Computed values

MEAM (force field) run on CoPd (space group Imma) finished: average volume per atom = 13.0 Å^3/atom
DFT (r2SCAN) run on Ti3Nb3Al2C4 (space group P-3m1) finished: average volume per atom = 13.0 Å^3/atom
DFT-PBEsol run on La2FeAlO6 (space group P4/mmm), at 3 GPa finished: average volume per atom = 10.7 Å^3/atom
DFT (LDA) run on 2H-tungsten(IV) selenide (space group P6_3/mmc), +1% biaxial strain in the (0001) plane finished: average volume per atom = 19.9 Å^3/atom [experiment: unstrained WSe2 (P63/mmc): volume = 20.26 Å³/atom (diffraction)]
rSCAN run on Au2BiSn (space group P-6m2) finished: average volume per atom = 24.7 Å^3/atom
DFT-PBEsol run on sodium chromium oxide (space group C2/m) finished: average volume per atom = 10.0 Å^3/atom
PW91 run on calcium difluoride (space group P4_2/mnm) finished: average volume per atom = 16.3 Å^3/atom [experiment: CaF2 (Fm-3m): volume = 13.58 Å³/atom (diffraction)]
PET-OMat-S (machine-learned potential) run on PtRh4Al5 (space group P4/m) finished: average volume per atom = 13.8 Å^3/atom
PBE+U run on Cu4VNi3O8 (space group R-3m) finished: average volume per atom = 9.8 Å^3/atom
bond-order (force field) run on ordered Zn0.5Cd0.5Te (space group P-4m2) finished: average volume per atom = 30.6 Å^3/atom
MACE-MPA-0 (machine-learned potential) run on Ag6TeSe5 (space group P3m1) finished: average volume per atom = 27.0 Å^3/atom
PET-OMat-S (machine-learned potential) run on FePdPtNi (space group Pmmm) finished: average volume per atom = 13.6 Å^3/atom